Computed values

DFT (LDA) run on tungsten ditelluride, sheet finished: ionization potential (IP) = 4.98 eV
DFT-PBE run on Mg₃ZnSi₂O₈ in R3̄m, No. 166, +2.4% isotropic strain within the (0001) plane finished: hole effective mass (harmonic mean over directions) = 1.441 mₑ, E_strained − E_unstrained = 11.98 meV atom⁻¹, half-trace of the in-plane stress tensor (compression negative) = 8.194 GPa
HSE06@PBE run on LiBaLaHf₃O₉ in P3m1, No. 156 finished: theoretical band gap = 5.82 eV
DFT (LDA) run on orthorhombic platinum monogermanide finished: theoretical band gap = 0.00 eV; vs experiment: band gap = 0 eV (a metal, no gap)
DFT-PBE run on GdCuPb in P6₃/mmc, No. 194 finished: net magnetic moment μ = 2.36 Bohr magnetons per atom
SevenNet-0 (machine-learned potential) run on Ba₂SnTiO₆ in P4mm, No. 99 finished: enthalpy of formation = -2.69 eV atom⁻¹
DFT-PBE run on NaLiTaNbO₆ in R3, No. 146 finished: theoretical Eg (direct) = 3.232 eV
PET-OMat-S (machine-learned potential) run on Al₄PAs₂Sb in Pmm2, No. 25, +2% isotropic strain within the (001) plane finished: average volume per atom = 24.8 Å³ per atom
PBE+D3(BJ) run on trigonal tellurium, under uniaxial strain of +0.8% in the [112̄0] direction (remark: without LO-TO splitting) finished: top zone-centre optical mode = 127 cm⁻¹; vs experiment: unstrained Te (P3121): highest zone-centre phonon = 141.2 cm⁻¹ (powder, Raman)
GFN1-xTB (tight binding) run on SnSi7 in Amm2, +2% biaxial strain in the (001) plane (remark: without LO-TO splitting) finished: top zone-centre optical mode = 444 cm⁻¹
DFT-PBE run on spinel CuIr₂S₄ finished: average volume per atom = 17.5 Å³ per atom; vs experiment: volume = 17.05 Å³/atom (295 K, diffraction)
DFT-PBEsol run on Mg₃SeTe₂ in Imm2, No. 44, under uniaxial strain of +1.5% in the [100] direction finished: maximum first-shell bond length around magnesium = 2.791 Å, mean ε_trans = -0.547 %
WC run on LuIn₃ in Pm3̄m, No. 221 (remark: doubtful) finished: avg. Fermi velocity vF = 7.318 10⁵ m/s
PBE+U run on Li3V2FeO6 in P-1 finished: enthalpy of formation = -2.32 eV atom⁻¹
PET-MAD-S 1.6+D3(BJ) (machine-learned potential) run on Ga4PAs2Sb in Cm finished: bulk modulus K = 65 GPa
DFT-PBE run on WNiAl₁₀ in P312, No. 149 finished: DOS within ~0.4 eV of EF = 0.483 states/eV per atom
DFT-r2SCAN run on ordered Sn₀.₂₅Ge₀.₇₅Se in Pm, No. 6 finished: hole effective mass (harmonic mean over directions) = 0.360 mₑ
DFT (LDA) run on BaPbZr₂O₆ in Pmm2, No. 25, +3% isotropic strain within the (001) plane finished: E_strained − E_unstrained = 22.46 meV atom⁻¹, half-trace of the in-plane stress tensor (compression negative) = 8.336 GPa
DFT-PBEsol run on Ca2MgZnN2I2 in Cmm2 finished: calculated density = 3.873 g cm⁻³, mean distance to the closest neighbouring atom = 2.272 Å, a-axis lattice constant = 7.334 Å, b-axis length = 8.019 Å, c-axis lattice parameter = 6.585 Å, ⟨dNN⟩ (Zn site, 2-fold coordination) = 1.900 Å
DFT-PBE run on rhombohedral barium titanate, under uniaxial strain of -1.5% in the [0001] direction (remark: without LO-TO splitting) finished: top zone-centre optical mode = 523 cm⁻¹; vs experiment: unstrained BaTiO3 (R3m): highest zone-centre phonon = 522 cm⁻¹ (single crystal, Raman scattering)
DFT-PBEsol run on Hg₃PAs in P6̄m2, No. 187 finished: average volume per atom = 25.6 Å³ per atom
DFT-PBEsol run on PdNi5 in R32, spins ferromagnetic finished: spin polarization near the Fermi level = -74.05 %, maximum local spin moment = 0.760 μ_B
PET-MAD-S 1.6 (machine-learned potential) run on Ge₂SiC in P3m1, No. 156, -1.5% isotropic strain within the (0001) plane finished: E_strained − E_unstrained = 5.031 meV atom⁻¹, half-trace of the in-plane stress tensor (compression negative) = -3.321 GPa
DFT-PBEsol run on HfZr₅N₆ in C2/m, No. 12 finished: lowest ω_opt(Γ) (< 0 if imaginary) = 125.1 cm⁻¹